First-principles data

HSE06@PBE run on K2Te (Fm-3m, no. 225), +1.8% shear strain between [001] and [110] finished: theoretical smallest direct gap = 2.827 eV
DFT (PBE) run on Ge2ZrSiO6 (Pmm2) finished: hole mass (harmonic mean over directions) = 0.593 m_e
PET-OMAD-S (machine-learned potential) run on PbSi4Ge5 (I-4m2, no. 119) finished: volume = 23.0 Å³/atom
r2SCAN meta-GGA run on fcc Cu, -0.8% uniaxial strain along [110] finished: density of states within about 0.2 eV of the Fermi level = 0.283 states/eV per atom, mean Fermi velocity = 11.52 10⁵ m/s, energy relative to the unstrained cell = 0.563 meV/atom, uniaxial stress, positive in tension = -1.398 GPa
r2SCAN meta-GGA run on ilmenite-type MnGeO3, -3.6% uniaxial strain along [0001] finished: volume = 10.2 Å³/atom; vs experiment: unstrained MnGeO3 (Pbca): volume 12.20 Å³/atom (diffraction)
SCAN run on KAlF4 (I-4m2) finished: energy of formation = -3.54 eV/atom
DFT (PBEsol) run on 3C-SiC (F-43m) (remark: without LO-TO splitting) finished: top optical phonon = 803 cm-1; vs experiment: highest zone-centre phonon 797.5 cm⁻¹ (3C (zinc blende), 292 K, FTIR reflectance)
r2SCAN meta-GGA run on HfNb2CN2 (P3m1), -1.5% biaxial strain in the (0001) plane finished: density of states within about 0.2 eV of the Fermi level = 0.392 states/eV per atom
DFT (PBEsol) run on BiCl3, sheet, -2.4% biaxial strain in its plane finished: ionization energy = 7.64 eV
DFT (PBE) run on FeNi3Si8 (Cmmm) finished: density of states within about 0.4 eV of the Fermi level = 0.223 states/eV per atom
DFT (PBEsol) run on Be2KBO3F2 (R-3c, no. 167) finished: volume = 11.8 Å³/atom; vs experiment: volume 11.75 Å³/atom (291 K, diffraction)
rev-vdW-DF2 run on WHfTe4 (P3m1), at 4 GPa finished: volume = 25.4 Å³/atom